{"formula": "TaNbPd", "sg": "P4/nmm", "case": "-4.5% biaxial strain in the (001) plane", "xc": "LDA", "electronic DOS in a window of about ±0.2 eV centered on the Fermi energy [states/eV per atom]": 0.725}
{"formula": "hexagonal Sn2N2Se", "sg": "P6_3/mmc, no. 194", "xc": "BEEF-vdW", "volume [Å³/atom]": 17}
{"formula": "monoclinic CoIr3Ru3", "sg": "Cm, no. 8", "case": "parallel spins", "xc": "LDA", "electronic DOS in a window of about ±0.4 eV centered on the Fermi energy [states/eV per atom]": 1.063, "spin polarisation near the Fermi level [%]": -5.25, "highest spin magnetic moment among all atomic sites [μB]": 1.236}
{"formula": "monoclinic MoP2 (molybdenum diphosphide)", "sg": "C2/m, no. 12", "case": "+1.2% uniaxial strain parallel to [001]", "xc": "r2SCAN+SOC", "volume [Å³/atom]": 15}
{"formula": "SrCuF4", "sg": "Cmcm", "xc": "PET-OMat-S (machine-learned potential)", "bulk modulus B0 [GPa]": 56}
{"formula": "PbGe3Te4", "sg": "Pm", "xc": "r2SCAN-L", "ΔEf [eV atom⁻¹]": -0.2}
{"formula": "monoclinic InFeO4", "sg": "P2_1/c, no. 14", "xc": "MACE-MPA-0 (machine-learned potential)", "remark": "without LO-TO splitting", "top zone-centre optical mode [cm⁻¹]": 527}
{"formula": "MAX-phase GaTa2C", "case": "+1.5% uniaxial strain parallel to [1-100]", "xc": "PBEsol", "volume [Å³/atom]": 14}
{"formula": "monoclinic Y6C2N", "sg": "C2/m, no. 12", "case": "biaxial ε∥ = +3%, (010) plane", "xc": "LDA", "electronic DOS in a window of about ±0.2 eV centered on the Fermi energy [states/eV per atom]": 0.940}
{"formula": "Cs6O2ClBr", "sg": "Cmmm", "xc": "HSE06", "calculated band gap Eg [eV]": 1.7}
{"formula": "cubic GaRhLi2", "sg": "F-43m, no. 216", "case": "biaxial ε∥ = +2.4%, (001) plane", "xc": "HSE06", "volume [Å³/atom]": 13, "expt.": "unstrained GaRhLi2 (F-43m): volume 13.72 Å³/atom (diffraction)"}
{"formula": "Pb7S3Se3Te", "sg": "R3m", "case": "+2% biaxial strain in the (0001) plane, other dimensions held", "xc": "vdW-DF", "calculated smallest direct gap [eV]": 0.679}
{"formula": "rhombohedral Zn2Pb2S3Te", "sg": "R3m, no. 160", "xc": "HSE06", "calculated band gap Eg [eV]": 0.5}
{"formula": "rock-salt CoO", "sg": "Fm-3m", "xc": "PBEsol", "remark": "not the ground state; doubtful", "electronic DOS in a window of about ±0.2 eV centered on the Fermi energy [states/eV per atom]": 2.002}
{"formula": "orthorhombic Cu3Pt2Ni", "sg": "Pmmm, no. 47", "xc": "HSEsol", "net magnetic moment μ [μB/atom]": 0.3}
{"formula": "monoclinic HfBaAsPO8", "sg": "Cm, no. 8", "case": "biaxial ε∥ = +0.8%, (100) plane", "xc": "HSE06", "calculated smallest direct gap [eV]": 6.496, "strain energy per atom [meV/atom]": 0.725, "mean in-plane stress σ∥ (positive = tensile) [GPa]": 1.182}
{"formula": "C4H16Cl4FeN2", "sg": "P21/c", "case": "at 0.5 GPa", "xc": "r2SCAN+D3(BJ)", "highest spin magnetic moment among all atomic sites [μB]": 3.477}
{"formula": "cubic Laves phase Co2Sc", "case": "cell parameters taken from UCo2", "xc": "OFR2", "net magnetic moment μ [μB/atom]": 0.6}
{"formula": "rhombohedral CrTa2TiN4", "sg": "R3m, no. 160", "xc": "HSE06", "net magnetic moment μ [μB/atom]": 0.3}
{"formula": "monoclinic Zn4BeMgS6", "sg": "Cm, no. 8", "case": "-2% uniaxial strain parallel to [100]", "xc": "PET-OMat-S (machine-learned potential)", "strain energy per atom [meV/atom]": 2.070, "uniaxial tensile stress (negative in compression) [GPa]": -1.683}
{"formula": "tetragonal SnHgCu2Te4", "sg": "I-4, no. 82", "xc": "PET-MAD-S 1.6 (machine-learned potential)", "bulk modulus B0 [GPa]": 47}
{"formula": "rhombohedral TaAg3SSe3", "sg": "R3m, no. 160", "case": "biaxial ε∥ = -2%, (11-20) plane", "xc": "PET-OMat-S (machine-learned potential)", "volume [Å³/atom]": 30}
{"formula": "Ta2W5", "sg": "C2/m", "xc": "r2SCAN", "electronic DOS in a window of about ±0.2 eV centered on the Fermi energy [states/eV per atom]": 0.389}
{"formula": "tetragonal BiGaIn6", "sg": "P4/mmm, no. 123", "case": "biaxial ε∥ = -1.5%, (100) plane", "xc": "r2SCAN", "lattice constant c [angstrom]": 8.796, "mass per unit volume [g/cm^3]": 7.666, "average nearest-neighbour interatomic distance [angstrom]": 3.204, "shortest Ga nearest-neighbour distance [angstrom]": 3.144, "largest Ga–ligand distance in the first coordination shell [angstrom]": 3.453, "out-of-plane strain normal to (100) [%]": 2.750}